{"formula": "AlMg₂Pd₄Y", "sg": "R3̄m, #166", "xc": "optB86b-vdW", "density of states N(E) averaged over approximately E_F ± 0.4 eV [states/eV per atom]": 0.401}
{"formula": "ε-indium(II) selenide", "sg": "P6̄m2, #187", "case": "substitutional Ag on the Se site (Ag_Se) (site 1 of 2), 1 in 16", "xc": "DD-RSH-CAM", "remark": "doubtful", "calculated largest spacing between adjacent energy levels near the Fermi level [eV]": 0.752, "total magnetic moment per cell [μ_B]": 0.500, "largest local spin magnetic moment μ_spin [μ_B]": 0.042, "experiment": "undoped InSe (P-6m2): band gap = 1.31 eV (4 K, near-band-edge photoluminescence peak)"}
{"formula": "(112̄0)-oriented As₂Ga₃InN₂ surface", "sg": "R3m, #160", "case": "9.1 Å film", "xc": "DFT (r2SCAN)", "IP [eV]": 4.79}
{"formula": "LaRh₆Se₈", "sg": "R3̄, #148", "case": "substitutional B on the Se site (B_Se) (3-fold site), 1 in 16", "xc": "DFT (r2SCAN)", "density of states N(E) averaged over approximately E_F ± 0.4 eV [states/eV per atom]": 0.442}
{"formula": "MoSSe", "case": "substitutional P on the Se site (P_Se) in a sheet, 1 in 12", "xc": "DFT (r2SCAN)", "total magnetic moment per cell [μ_B]": 1, "largest local spin magnetic moment μ_spin [μ_B]": 0.252}
{"formula": "AgHfS₄Y", "sg": "Imma, #74", "case": "substitutional Ta on the Hf site (Ta_Hf), 12.5% Ta", "xc": "mBEEF", "calculated largest spacing between adjacent energy levels near the Fermi level [eV]": 0.605, "calculated gap between the highest occupied and lowest unoccupied levels [eV]": 0.199}
{"formula": "zirconium orthosilicate", "sg": "I4₁/amd, #141", "case": "substitutional Li on the Si site (Li_Si), 1 in 6", "xc": "DFT (PBEsol)", "total magnetic moment per cell [μ_B]": 3, "largest local spin magnetic moment μ_spin [μ_B]": 0.458}
{"formula": "Co3RhCu4Al8", "sg": "Imm2", "xc": "TM", "density of states N(E) averaged over approximately E_F ± 0.4 eV [states/eV per atom]": 0.155}
{"formula": "Al₂SnZr₅", "sg": "Fmmm, #69", "case": "substitutional Hf on the Zr site (Hf_Zr) (14-fold site), 1 in 20", "xc": "hybrid DFT (HSE06)", "substitutional energy [eV]": 0.15}
{"formula": "CuRhTi", "sg": "I4mm, #107", "xc": "DFT (PBEsol)", "min. optical phonon freq. at Γ (imag. as negative) [1/cm]": 178.2}
{"formula": "(001)-oriented Ag₅Au₆Cu surface", "sg": "Immm, #71", "case": "6.1 Å film", "xc": "DFT (PBEsol)", "electron work function [eV]": 4.80}
{"formula": "S₆Se₄Sn₃Ti₂", "sg": "C2/m, #12", "case": "nanosheet, 1 layer", "xc": "r2SCAN+D3(BJ)", "remark": "doubtful: the gap is so narrow that the bands may be crossed or inverted", "calculated minimum direct band gap [eV]": 0.653}
{"formula": "MgO", "sg": "P3m1", "case": "N substituting for O (site 4 of 6), 1 in 24", "xc": "hybrid DFT (HSE06)", "calculated gap between the highest occupied and lowest unoccupied levels [eV]": 2.334, "total magnetic moment per cell [μ_B]": 1, "largest local spin magnetic moment μ_spin [μ_B]": 0.685}
{"formula": "Mg2ZnSn5O8", "sg": "Pmm2", "xc": "r2SCAN+rVV10", "hole conductivity effective mass (directional harmonic mean) [mₑ]": 1.827, "ΔH_mix relative to Mg₃Sn₅O₈ (P4mm) and Zn₃Sn₅O₈ (P4mm) [meV/atom]": 1.333}
{"formula": "Cu₄Ga₂MnTi", "sg": "P4/mmm, #123", "case": "substitutional W on the Ti site (W_Ti), 1 in 4", "xc": "BEEF-vdW", "density of states N(E) averaged over approximately E_F ± 0.4 eV [states/eV per atom]": 0.391, "electron spin polarization in an energy window around E_F [%]": 2.57, "total magnetic moment per cell [μ_B]": 15.98, "largest local spin magnetic moment μ_spin [μ_B]": 3.553}
{"formula": "Cu₂MnPt", "sg": "I4/mmm, #139", "xc": "DFT (r2SCAN)", "V/N [A^3/atom]": 13.2}